Computed values

| Formula | Symmetry | System | Functional | Remark | Result | measured |
|---|---|---|---|---|---|---|
| FrBiBr₆ | R-3 | +0.75% biaxial strain in the (11-20) plane | HSE06 | - | lattice constant c 9.675 Å; density 4.623 g/cm³; mean distance to the nearest neighbour 2.821 Å; shortest distance from Bi to its first shell of neighbours 2.663 Å; longest distance from Bi to its first shell of neighbours 2.666 Å | - |
| TiPtNiZn | I-4m2 | -2.25% uniaxial strain along [100], other dimensions held | SevenNet-0 (machine-learned potential) | without LO-TO splitting | top optical phonon 193 cm⁻¹ | - |
| LaPdZn2Si | I4mm | - | PBEsol | - | resistivity times mean free path, ρλ (in the basal plane) 12.19 10⁻¹⁶ Ω m²; resistivity times mean free path, ρλ (along c) 14.09 10⁻¹⁶ Ω m²; Poisson's ratio (Hill average) 0.321; longitudinal speed of sound in a polycrystal 4.596 km/s; transverse speed of sound in a polycrystal 2.358 km/s; elastic Debye temperature 297.5 K | - |
| Na₂LaBiS₄ | P2/m | +1.5% uniaxial strain along [100], other dimensions held | r2SCAN | - | computed smallest direct gap 2.499 eV | - |
| Ag3Sn | P63/mmc | - | r2SCAN+rVV10 | - | energy of formation 0.00 eV per atom | Ag3Sn (Pmmn): formation enthalpy = -18.76 kJ/mol, or -0.04862 eV/atom (298.15 K, solid-state EMF at 327-427 K) |
| ScGe2SbS5 | Cm | - | r2SCAN | - | highest zone-centre vibration of the computed cell 309.4 cm⁻¹ | - |
| TiPdGe | P-62m | +1% uniaxial strain along [11-20], other dimensions held | PET-OMat-S (machine-learned potential) | - | energy relative to the unstrained cell 0.981 meV/atom; uniaxial stress, positive in tension 2.005 GPa | - |
| BaLa₂Ru | R3m | - | vdW-DF-cx | - | energy of formation -0.08 eV per atom | - |
| Cd₅SSe₂Te₂ | R3m | - | AM05 | - | density of states within about 0.2 eV of the Fermi level 0.242 states/eV per atom | - |
| AgZn₂InSe₄ | I-42m | -1.5% biaxial strain in the (001) plane | PET-OMat-S+D3(BJ) (machine-learned potential) | - | lowest optical phonon at the zone centre (negative if imaginary) 35.88 cm⁻¹ | - |
| MnFe2 | Cmcm | +2.4% biaxial strain in the (100) plane | PBEsol | without LO-TO splitting | top optical phonon 296 cm⁻¹ | - |
| LiHfIrGe | F-43m | +4.5% shear strain between [001] and [110] | r2SCAN | without LO-TO splitting | top optical phonon 423 cm⁻¹ | - |